Calculated properties

Experimentally, unstrained V3Au (Pm-3m) has a volume of 15.57 Å³/atom (diffraction). We ran DFT-PBEsol on A15 V3Au (space group Pm-3n, cubic) (+0.75% equibiaxial strain in (111)) and found that its volume is 14 Å³/atom.

Experimentally, unstrained W (Im-3m) has a volume of 15.85 Å³/atom (298 K, diffraction). We ran vdW-DF3-opt2 on W (space group Fd-3m, cubic) (+2.25% equibiaxial strain in (001)) and found that its volume is 17 Å³/atom.

When Cu2TiSeTe2 (space group Cmc2_1, orthorhombic) (-1.5% [010] uniaxial strain) is calculated with DFT-PBEsol, the volume is 20 Å³/atom.

When kesterite-type Cu2ZnGeTe4 is calculated with DFT-PBEsol, the volume is 27 Å³/atom.

When Mo4WAl (space group C2/m, monoclinic) is calculated with EAM (force field), the volume is 16 Å³/atom.

We ran DFT-PBEsol on HfCo6Ge6 (space group P6/mmm) (-1.6% biaxial strain in the (10-10) plane) and found that its volume is 12 Å³/atom.

When Cd5SSeTe3 (space group R3m, rhombohedral) (+1.5% equibiaxial strain in (0001)) is calculated with DFT-r2SCAN, the volume is 32 Å³/atom.

We ran DFT-PBEsol on MgScBi (space group P4/nmm) and found that its volume is 25 Å³/atom.

We ran PET-MAD-S 1.6 (machine-learned potential) on RbAgBr3 (space group I4/m) (+2% uniaxial strain along [100]) and found that its volume is 31 Å³/atom.

We ran GFN1-xTB (tight binding) on ordered InP0.5As0.5 (space group P-3m1, trigonal) (remark: doubtful: it relaxed to a cell whose proportions differ from the given one's by over 8%) and found that its volume is 20 Å³/atom.

When Ta5WMn4 (space group P4/mmm) (at 3 GPa) is calculated with DFT-PBEsol, the volume is 14 Å³/atom.

We ran MACE-MPA-0 (machine-learned potential) on Au7Pd2In2 (space group Immm, orthorhombic) and found that its volume is 19 Å³/atom.

When Y4InGaN2 (space group P-6m2, hexagonal) is calculated with DFT-PBEsol, the volume is 20 Å³/atom.

We ran DFT-PBEsol on Ag5Zn2 (space group I4/mmm, tetragonal) and found that its volume is 16 Å³/atom.

When AgSb2Br12 (space group P-1, triclinic) is calculated with HSE06+D3(BJ), the volume is 30 Å³/atom.

We ran PET-MAD-S 1.6 (machine-learned potential) on Hf3NbRh12 (space group Im-3m, cubic) (at 6 GPa) and found that its volume is 14 Å³/atom.

As measured, Fe3Pt (Pm-3m) has a volume of 14.49 Å³/atom (diffraction). We ran PET-OMat-S (machine-learned potential) on Fe3Pt (space group P2/m) and found that its volume is 13 Å³/atom.

We ran r²SCAN+D3(BJ) on As2Te5 (space group C2/m) (-1% biaxial strain in the (100) plane) and found that its volume is 32 Å³/atom.

When SrLaZn2Si2 (space group P-3m1) (+0.75% biaxial strain in the (0001) plane) is calculated with DFT-r2SCAN, the volume is 23 Å³/atom.

Experimentally, unstrained GdGa2 (P6/mmm) has a volume of 21.30 Å³/atom (diffraction). When GdGa2 (space group P6/mmm) (+2% uniaxial strain along [1-100]) is calculated with DFT-PBEsol, the volume is 21 Å³/atom.

When Fe3Ni (space group Immm, orthorhombic) (at 2 GPa) is calculated with EAM (force field), the volume is 11 Å³/atom.

We ran DFT-PBEsol on Au5Ag4Bi (space group P3m1, trigonal) and found that its volume is 20 Å³/atom.

When Ti2V2CN3 (space group Cmmm) (+3.6% uniaxial strain along [001]) is calculated with PET-OMat-S (machine-learned potential), the volume is 10 Å³/atom.

In experiments on unstrained Rh (Fm-3m), the volume is 13.75 Å³/atom (diffraction). We ran DFT-r2SCAN on Rh (space group Fm-3m) (+1% biaxial strain in the (110) plane) and found that its volume is 14 Å³/atom.